First-principles data

Q: What does PBE give for cubic antiperovskite CMgNi3 (-0.8% uniaxial strain parallel to [001])?
A: The average volume per atom is 11 Å³ per atom.

Q: What does PBE+D3(BJ) give for CdISbSn (Pmmn) (at p = 2 GPa)?
A: The average volume per atom is 28 Å³ per atom.

Task: estimate the PBEsol result for cubic ZrO2 (Fm-3m) (remark: doubtful).
Answer: average volume per atom 11 Å³ per atom
As measured, ZrO2 (Fm-3m) has a volume of 11.34 Å³/atom (diffraction).

Task: estimate the MACE-MPA-0 (machine-learned potential) result for HfO6Sr2Ti (P4/mmm).
Answer: average volume per atom 13 Å³ per atom

Q: What does PBE+U give for Bi3VTaO9 (P21)?
A: The average volume per atom is 14 Å³ per atom.

Q: What does PBE+D3(BJ) give for GaIn2Sb3 (Imm2)?
A: The average volume per atom is 33 Å³ per atom.

Q: What does r2SCAN+D3(BJ) give for cubic diamond (C) (-0.5% uniaxial strain parallel to [110])?
A: The average volume per atom is 6 Å³ per atom.
Experimentally, unstrained C (Fd-3m) has a volume of 5.67 Å³/atom (303 K, diffraction).

Task: estimate the LDA result for HgMnSSe (R3m) (remark: not the ground state).
Answer: average volume per atom 24 Å³ per atom

Task: estimate the revPBE result for F3In (Pm-3m).
Answer: average volume per atom 19 Å³ per atom
In the lab, F3In (R-3c) shows a volume of 15.19 Å³/atom (diffraction).

Task: estimate the PBEsol result for AlB2-type B2Hf (P6/mmm) (-1.5% uniaxial strain parallel to [0001]).
Answer: average volume per atom 10 Å³ per atom
Experiment gives unstrained B2Hf (P6/mmm) a volume of 9.90 Å³/atom (diffraction).

Q: What does PBEsol give for B4CoFe2Ni (Pm)?
A: The average volume per atom is 8 Å³ per atom.

Task: estimate the MACE-MPA-0 (machine-learned potential) result for O5SbTa (Pm) (+1.2% uniaxial strain parallel to [010]).
Answer: average volume per atom 14 Å³ per atom

Task: estimate the SevenNet-0 (machine-learned potential) result for LiNbS2 (P-6m2).
Answer: average volume per atom 16 Å³ per atom
Measurements on LiNbS2 (P63/mmc) find a volume of 15.49 Å³/atom (diffraction).

Task: estimate the PET-MAD-S 1.6 (machine-learned potential) result for Al12MoTi2W (I4/mmm).
Answer: average volume per atom 15 Å³ per atom

Q: What does vdW-DF-C09 give for NbPCl (P-6m2) (at 6 GPa)?
A: The average volume per atom is 17 Å³ per atom.

Q: What does PBEsol give for Al2TaTi (Pmmm)?
A: The average volume per atom is 16 Å³ per atom.

Task: estimate the PBEsol result for cementite-type PPd3.
Answer: average volume per atom 14 Å³ per atom
When it is measured, the volume is 14.35 Å³/atom (diffraction).

Task: estimate the r2SCAN+SOC result for cubic Laves phase Be2Ta (at p = 12 GPa).
Answer: average volume per atom 11 Å³ per atom

Q: What does PBE+U give for Gd3MgNi14 (R3m)?
A: The average volume per atom is 14 Å³ per atom.

Task: estimate the r²SCAN result for AgLi2P (P6_3/mmc) (at p = 3 GPa).
Answer: average volume per atom 15 Å³ per atom

Q: What does MACE-MPA-0 (machine-learned potential) give for B2 YZn?
A: The average volume per atom is 23 Å³ per atom.
Measurements on it find a volume of 22.56 Å³/atom (diffraction).

Q: What does PBE give for AuScSeTe (P3m1) (at p = 2 GPa)?
A: The average volume per atom is 28 Å³ per atom.

Task: estimate the BLYP result for Mg2O3Zn (P-3m1) (-2.4% uniaxial strain parallel to [0001]).
Answer: average volume per atom 10 Å³ per atom

Q: What does LDA give for In2N3Y (P-3m1)?
A: The average volume per atom is 13 Å³ per atom.